When ordered Ge1.5Si1.5N4 [R3, No. 146] (ε_biax = -1% in the (0001) plane) is calculated with DFT-PBE, the lattice parameter a is 9.351 angstrom, the lattice constant c is 5.828 angstrom, the volumetric mass density is 4.675 g/cm3, the average nearest-neighbour interatomic distance is 1.767 angstrom, the shortest N nearest-neighbour distance is 1.736 angstrom and the largest N–ligand distance in the first coordination shell is 1.869 angstrom.

We ran optB88-vdW on ordered Sn0.5Ge0.5Te [Pmn2_1, No. 31] and found that its calculated E_gap is 0.34 eV.

When rutile TiO2 [P4_2/mnm, No. 136] (ε_biax = +3.6% in the (001) plane) is calculated with DFT-PBEsol, the strain-induced change in total energy is 27.26 meV atom⁻¹ and the direction-averaged in-plane stress σ_ip (positive for tension) is 11.32 GPa.

When K3TaNb2O9 [P4mm] is calculated with DFT-PBEsol, the calculated E_gap is 1.52 eV.

When Gd2Mn3Fe12Cu2 [R-3m, No. 166] is calculated with PBE+U, the max. atomic spin moment m_s is 7.000 μB.

When CdNbSb2 [P3m1, No. 156] is calculated with DFT-PBE, the enthalpy of formation is 0.31 eV per atom.

When Si3As4 [P31c] (-2.4% biaxial strain in the (0001) plane) is calculated with PBE+D3, the calculated E_gap is 0.28 eV.

We ran PBE0@PBE on ordered Cd1.5Mg0.5SnO4 [Pm, No. 6] and found that its calculated lowest direct bandgap is 3.146 eV.

We ran DFT-PBEsol on HfZrTi2O8 [Cmm2] (-0.5% uniaxial strain along [100]) (remark: without LO-TO splitting) and found that its highest phonon wavenumber at q = 0 (without LO–TO splitting) is 794 cm⁻¹.

When SrSnSe3 [P63mc] is calculated with DFT-PBE, the lowest q = 0 optical phonon frequency ν_opt (minus sign if imaginary) is -77.97 cm⁻¹.

When AgCuO4 [Amm2, No. 38] is calculated with DFT (LDA), the DOS within ~0.2 eV of E_F is 0.695 states/eV per atom.

We ran DFT-r2SCAN on MnCd [Pm-3m, No. 221] (remark: not the ground state; without LO-TO splitting) and found that its highest phonon wavenumber at q = 0 (without LO–TO splitting) is 166 cm⁻¹.

We ran PW91 on SnC [Cm, No. 8] (remark: doubtful: it includes the strain energy of another functional's geometry) and found that its enthalpy of formation is 0.86 eV per atom.

We ran DFT (LDA) on AlN (uniaxial strain ε = +0.8% along [0001]) and found that its average volume per atom is 10.3 Å3/atom. In experiments on unstrained AlN (P63mc), the volume is 10.43 Å³/atom (diffraction).

We ran PBE+D3(BJ) on ordered W0.75Mo0.25Se1.5Te0.5 [Pm, No. 6] (ε_biax = -0.8% in the (001) plane) and found that its largest Se–ligand distance in the first coordination shell is 2.541 angstrom and its ε_zz (z normal to the (001) plane) is 0.346 %.

When Sc2InGaO6 [P-6m2] is calculated with DFT-PBE, the calculated lowest direct bandgap is 2.676 eV.